Cu2 Se1 Te1 [P-6m2] | PBE+U | DOS within ~0.2 eV of E<sub>F</sub>: 0.545 states/eV per atom | average Fermi velocity: 6.561 10⁵ m/s
rock-salt CdTe [Fm-3m], -2.25% uniaxial strain along [110] | PBEsol | DOS within ~0.2 eV of E<sub>F</sub>: 0.427 states/eV per atom | average Fermi velocity: 5.846 10⁵ m/s | energy relative to the unstrained structure: 2.153 meV atom⁻¹ | applied uniaxial stress (σ > 0 for tension): -1.152 GPa
Ni2 Ru1 Si4 W1 [Pm], at 6 GPa | PBEsol | DOS within ~0.2 eV of E<sub>F</sub>: 0.368 states/eV per atom
Ba2 Bi1 Nb1 O6 [P4/mmm], at 3 GPa | LDA | DOS within ~0.2 eV of E<sub>F</sub>: 0.131 states/eV per atom
Ba2 O6 Ru1 Ti1 [P4/mmm], -0.5% biaxial strain in the (001) plane | PBE | DOS within ~0.2 eV of E<sub>F</sub>: 0.394 states/eV per atom | spin polarization near the Fermi level: 16.80 %
B20 MnSi, +1.6% uniaxial strain along [111], other dimensions held | r2SCAN (remark: doubtful: the run may have ended in a false, metastable or unconverged electronic or spin state) | DOS within ~0.2 eV of E<sub>F</sub>: 0.437 states/eV per atom | spin polarization near the Fermi level: 0.25 % | largest single-site spin moment (m<sub>max</sub>): 2.177 μ_B [measured: unstrained MnSi (cubic B20, P213): ordered moment 0.4 μB (for Mn, 0 K)]
Ge1 Si1 Ta1 [Cm] | PBE | DOS within ~0.2 eV of E<sub>F</sub>: 0.275 states/eV per atom
Si5C3 [Cm] | MS2 | DOS within ~0.2 eV of E<sub>F</sub>: 0.093 states/eV per atom
Mo [P6<sub>3</sub>/mmc] | revPBE | DOS within ~0.2 eV of E<sub>F</sub>: 1.335 states/eV per atom | average Fermi velocity: 5.025 10⁵ m/s | ΔE vs. BCC: 444.6 meV atom⁻¹
ZrV4N5 [Immm], +2.4% uniaxial strain along [100], other dimensions held | r2SCAN | DOS within ~0.2 eV of E<sub>F</sub>: 0.688 states/eV per atom | applied uniaxial stress (σ > 0 for tension): 10.23 GPa
rock-salt SnSb, +2.4% biaxial strain in the (001) plane | PBE+D3(BJ) | DOS within ~0.2 eV of E<sub>F</sub>: 0.469 states/eV per atom | average Fermi velocity: 12.94 10⁵ m/s | energy relative to the unstrained structure: 13.86 meV atom⁻¹ | mean in-plane stress σ<sub>∥</sub> (positive = tensile): 3.284 GPa
MgCu2-type ZrFe<sub>2</sub> | PBEsol | DOS within ~0.2 eV of E<sub>F</sub>: 0.769 states/eV per atom | spin polarization near the Fermi level: -12.59 % | largest single-site spin moment (m<sub>max</sub>): 1.842 μ_B [measured: ordered moment 2.11 μB (for Fe, leaving out a diffuse negative magnetisation, at 4.2 K, by polarised neutron diffraction, on a single crystal)]
Al3 As1 In1 N3 [P3m1], +2% biaxial strain in the (0001) plane | PBEsol | DOS within ~0.2 eV of E<sub>F</sub>: 0.118 states/eV per atom | energy relative to the unstrained structure: 7.110 meV atom⁻¹ | mean in-plane stress σ<sub>∥</sub> (positive = tensile): 3.918 GPa
Ag2 In1 Sn1 [P-6m2], +0.75% uniaxial strain along [0001] | PBE | DOS within ~0.2 eV of E<sub>F</sub>: 0.396 states/eV per atom | energy relative to the unstrained structure: 0.198 meV atom⁻¹ | applied uniaxial stress (σ > 0 for tension): 0.571 GPa
NiAs-type TiAs [P63/mmc] | SCAN | DOS within ~0.2 eV of E<sub>F</sub>: 0.787 states/eV per atom | average Fermi velocity: 2.821 10⁵ m/s
Ge2BiGaTe5 [R3m] | LDA (VWN) | DOS within ~0.2 eV of E<sub>F</sub>: 0.312 states/eV per atom
Ge2 O6 Ti1 [I4/mmm], on the lattice of Hf2TiO6 | PBE (remark: doubtful) | DOS within ~0.2 eV of E<sub>F</sub>: 0.103 states/eV per atom
Fe6 Pd1 Pt1 [P4/mmm] | r2SCAN | DOS within ~0.2 eV of E<sub>F</sub>: 0.956 states/eV per atom | spin polarization near the Fermi level: -72.62 % | largest single-site spin moment (m<sub>max</sub>): 3.026 μ_B
Ba1 In6 Sr1 [Fm-3m], on the lattice of BaSrPb6 | r2SCAN (remark: doubtful) | DOS within ~0.2 eV of E<sub>F</sub>: 0.570 states/eV per atom
Al1 Mo1 Nb1 [P3m1] | revPBE | DOS within ~0.2 eV of E<sub>F</sub>: 0.531 states/eV per atom | average Fermi velocity: 3.946 10⁵ m/s
Au4 Ce1 Si2 [Cmmm], +3% biaxial strain in the (100) plane | LDA (VWN) (remark: doubtful) | DOS within ~0.2 eV of E<sub>F</sub>: 1.254 states/eV per atom | spin polarization near the Fermi level: 67.67 %
Pb1 Zn5 [R32] | PBEsol | DOS within ~0.2 eV of E<sub>F</sub>: 0.267 states/eV per atom
Si1 Sn2 [Imma], +1% uniaxial strain along [010], other dimensions held | PBE | DOS within ~0.2 eV of E<sub>F</sub>: 0.111 states/eV per atom | energy relative to the unstrained structure: 0.708 meV atom⁻¹ | applied uniaxial stress (σ > 0 for tension): 0.797 GPa
Cd1 Hg1 Se1 Te1 [R3m] | PBE | DOS within ~0.2 eV of E<sub>F</sub>: 0.528 states/eV per atom | average Fermi velocity: 4.792 10⁵ m/s